Computed values

Formula  Symmetry  System  measured  Theory  Remark  Result
ilmenite-type NaNbO3  R-3  -  -  SevenNet-0 (machine-learned potential)  -  energy relative to the R3c structure 0.500 meV/atom
InAl$_5$P$_6$  #8  -  -  PBE  -  lattice constant a 20.46 Å; lattice constant b 3.935 Å; lattice constant c 6.462 Å; density 2.780 g/cm³; mean distance to the nearest neighbour 2.392 Å; β of the conventional cell 90.04 °
Hf$_2$Ti$_2$VN$_5$  #44  -  -  MACE-MPA-0 (machine-learned potential)  -  formation energy -1.63 eV per atom
Ba$_3$In$_2$O$_6$  #139  -  volume = 17.29 Å³/atom (diffraction)  MACE-MPA-0 (machine-learned potential)  -  volume 18.1 Å³ per atom
stishovite (silica)  -  shear strain of +1.2% between the [100] and [001] directions  unstrained SiO2 (P42/mnm): optical gap = 8.75 eV (single crystal, 290 K, optical absorption threshold)  GW (G₀W₀@PBE)  -  calculated smallest direct gap 8.524 eV
CuAl$_3$  #65  -  -  PBE  -  volume 15.1 Å³ per atom
BiSeS  #12  -  -  vdW-DF-C09  -  hole mass (harmonic mean over directions) 0.517 m_e
TaMnRhAl  #216  -  -  PBE  -  shear modulus (Hill average) 114.9 GPa; Young's modulus (Hill average) 293.3 GPa; elastic constant C11 372.0 GPa; elastic constant C12 141.8 GPa; elastic constant C44 114.7 GPa
bct tin  #139  -  bulk modulus = 56.65 GPa (body-centered tetragonal, high-pressure phase, extrapolated to zero pressure, diamond anvil XRD)  r2SCAN  -  bulk modulus 49 GPa
Li$_2$BiNbO$_6$  #146  -  -  PBE  -  lowest optical phonon at the zone centre (negative if imaginary) 143.9 cm⁻¹
PtCuAl  #69  -  -  PBE  -  calculated band gap 0.00 eV
ordered AlTa$_{0.5}$Nb$_{0.5}$O$_4$  #30  (100) in-plane biaxial strain of +1.5%, no out-of-plane cell relaxation  -  PBEsol  -  electron effective mass 1.03 electron masses
TaMnP  #129  -  -  PBE  -  density of states within about 0.2 eV of the Fermi level 0.515 states/eV per atom; spin polarisation near the Fermi level -2.32 %; largest spin moment on one atom 1.626 μB
Co$_3$Bi$_2$Te$_2$  #12  -  -  PBE  -  volume 23.0 Å³ per atom
Sn3N4  I-43d  at 20 GPa  Sn3N4 (Fd-3m) at ambient pressure: band gap = 1.6 eV (powder, soft X-ray absorption and emission spectroscopy)  PBE  -  calculated band gap 1.28 eV
CuGaOSe  #160  -  -  revPBE  -  density of states within about 0.2 eV of the Fermi level 0.390 states/eV per atom; mean Fermi velocity 3.009 10⁵ m/s
ordered In$_{0.4}$Ga$_{0.4}$Al$_{0.2}$P  #5  C2-ordered  -  PBEsol+D3(BJ)  doubtful: it includes the strain energy of another functional's geometry  energy relative to the Imm2 order -0.416 meV/atom
AgCuHgI$_4$  #16  -  -  vdW-DF  -  electron effective mass 0.22 electron masses
TiNbVN$_3$  #15  -  -  PBE  -  calculated band gap 0.00 eV
SnCdSSe  -  2D form, biaxial strain ε$_∥$ = +1.6%  -  PBEsol  -  lowest optical phonon at the zone centre (negative if imaginary) 62.46 cm⁻¹
VSn$_3$S$_8$  -  2D form  -  PBE  doubtful  work function 6.05 eV
Mo2PtAg  Pmm2  -1.2% uniaxial strain along [010]  -  LDA  -  volume 14.9 Å³ per atom
Ba$_2$Co$_3$AgO$_6$  #69  -  -  r2SCAN  -  largest spin moment on one atom 2.490 μB
Ti5Fe4Sb4  R3m  -  -  PBE  -  volume 16.7 Å³ per atom
cubic perovskite SrNbO$_3$  #221  (110) biaxial strain, ε = -1.5%  unstrained SrNbO3 (Pnma): volume = 13.07 Å³/atom (diffraction)  PBEsol  -  volume 12.8 Å³ per atom
PdPtGeSi  #99  -  -  AM05  -  density of states within about 0.2 eV of the Fermi level 0.182 states/eV per atom; mean Fermi velocity 8.055 10⁵ m/s
TaWCo$_6$  #187  (0001) biaxial strain, ε = +0.75%  -  PBE  -  density of states within about 0.2 eV of the Fermi level 0.912 states/eV per atom
Lu4IrAuAg2  R-3m  -3.6% uniaxial strain along [0001]  -  PBEsol  -  mean transverse strain 1.121 %
Lu$_2$Fe$_3$Si$_5$  #72  -  -  revPBE  -  volume 14.6 Å³ per atom
ReCoCuPb  F-43m  -  -  PBE  -  formation energy 0.79 eV per atom
ZrHfMn  #74  -  -  PBEsol  -  calculated band gap 0.00 eV
PtPdSi$_2$  #11  -  -  PW91  doubtful: it includes the strain energy of another functional's geometry  formation energy -0.58 eV per atom